Calculated properties

Experiment gives unstrained SiC (cubic, F-43m) a smallest direct gap of 6.0 eV (300 K). HSE06 predicts that orthorhombic carborundum (No. 24) (+0.5% biaxial strain in the (001) plane) has a theoretical smallest direct gap of 0.166 eV.
PBE0-1/3 gives rhombohedral CsYS2 (No. 166) a theoretical smallest direct gap of 5.026 eV.
In the lab, unstrained Cu2O (Pn-3m) shows a band gap of 2.17 eV. HSE06 predicts that cuprite (dicopper oxide) (+3% biaxial strain in the (111) plane, other dimensions held) has a theoretical smallest direct gap of 1.868 eV.
HSE06 predicts that MgZnSeTe (I212121) (at 8 GPa) has a theoretical smallest direct gap of 2.581 eV.
DD-r²SCANH gives PNO (I212121) a theoretical smallest direct gap of 8.937 eV.
HSE12 predicts that cubic Sr3GeO5 (No. 215) has a theoretical smallest direct gap of 4.312 eV.
r²SCANh predicts that monoclinic calcium dioxide (No. 15) (-4.5% biaxial strain in the (001) plane) has a theoretical smallest direct gap of 4.686 eV.
HSE06 gives orthorhombic aluminum orthoniobate (No. 65) (-3% uniaxial strain along [100]) a theoretical smallest direct gap of 3.181 eV, an energy relative to the unstrained cell of 19.28 meV/atom and a uniaxial stress, positive in tension of -20.15 GPa.
HSE06 predicts that CsGaSe2 (C2/c) (at 1.5 GPa) has a theoretical smallest direct gap of 3.755 eV.
Measurements on unstrained MgMoO4 (C2/m) find a band gap of 4.97 eV (single crystal, optical absorption edge). optB88-vdW gives wolframite-type MgMoO4 (P2/c) (-3.6% biaxial strain in the (001) plane, other dimensions held) a theoretical smallest direct gap of 2.655 eV.
When unstrained Bi2Te2Se (kawazulite, rhombohedral tetradymite-type, R-3m) is measured, the band gap is 0.3 eV (single crystal, 295 K, infrared reflectance with Kramers-Kronig analysis). LDA predicts that tetradymite-type Bi2Te2Se (R-3m) (+3% uniaxial strain along [1-100], other dimensions held) (remark: doubtful: the gap is so narrow that the bands may be crossed or inverted) has a theoretical smallest direct gap of 0.122 eV.
HSE12s gives orthorhombic ScGa2AlN4 (No. 25) a theoretical smallest direct gap of 4.115 eV.
r2SCAN gives trigonal In2Al2PAs3 (No. 156) (+2.4% biaxial strain in the (10-10) plane, other dimensions held) a theoretical smallest direct gap of 0.848 eV.
r²SCAN+D4 gives LiCa2AgF6 (R3) a theoretical smallest direct gap of 3.813 eV.
r²SCANh gives Mg2CdZnSe4 (P-4m2) (+2% biaxial strain in the (110) plane, other dimensions held) a theoretical smallest direct gap of 2.582 eV.
LDA predicts that rhombohedral CdMgSSe (No. 160) has a theoretical smallest direct gap of 1.111 eV.
HSE06 gives rhombohedral InGaAl2N4 (No. 166) (+1% biaxial strain in the (0001) plane) a theoretical smallest direct gap of 3.626 eV.
HISS gives tetragonal CdPbP2 (No. 122) a theoretical smallest direct gap of 0.365 eV.
HSE06 predicts that rhombohedral hafnium(IV) sulfide (No. 166) has a theoretical smallest direct gap of 2.958 eV.
DD-PBE0 predicts that trigonal PbSiTeO6 (No. 149) has a theoretical smallest direct gap of 4.764 eV.
When SiAs (C2/m) at ambient pressure is measured, the band gap is 1.45 eV (powder, diffuse reflectance). SCAN+rVV10 predicts that monoclinic silicon monoarsenide (No. 12) (at 6 GPa) has a theoretical smallest direct gap of 0.601 eV.
BLYP predicts that monoclinic Ag2Pb2Se3 (No. 12) (remark: doubtful: it relaxed to a cell whose proportions differ from the given one's by over 8%) has a theoretical smallest direct gap of 0.703 eV.
HSE06 gives KCaBiI6 (P312) a theoretical smallest direct gap of 3.680 eV.
r2SCAN predicts that rhombohedral sodium yttrium sulfide (No. 166) has a theoretical smallest direct gap of 3.537 eV.
HISS+SOC gives Ca2Si3O8 (C2/m) a theoretical smallest direct gap of 7.698 eV.
rSCAN predicts that Al6PAs4Sb (P3m1) (on the lattice of Ga6PAs4Sb) has a theoretical smallest direct gap of 1.017 eV.
rev-vdW-DF2 gives monoclinic Ga2Se2S (No. 8) a theoretical smallest direct gap of 0.936 eV.
When unstrained Ga2O3 (β, monoclinic, C2/m) is measured, the smallest direct gap is 4.76 eV. PBE0 predicts that monoclinic gallia (-1.6% uniaxial strain along [100]) has a theoretical smallest direct gap of 4.878 eV.
r²SCAN+D3(BJ)-ATM gives monoclinic Ga3GeCN3 (No. 6) a theoretical smallest direct gap of 2.499 eV.
HSE06 predicts that ferruccite (sodium fluoborate) (No. 63) (at 4.5 GPa) has a theoretical smallest direct gap of 11.22 eV.
PBEsol gives orthorhombic GaAl2P3 (No. 44) a theoretical smallest direct gap of 1.782 eV.
SCAN0 gives cubic Mg3HgSe4 (No. 215) (on the lattice of Mg3HgS4) a theoretical smallest direct gap of 3.559 eV.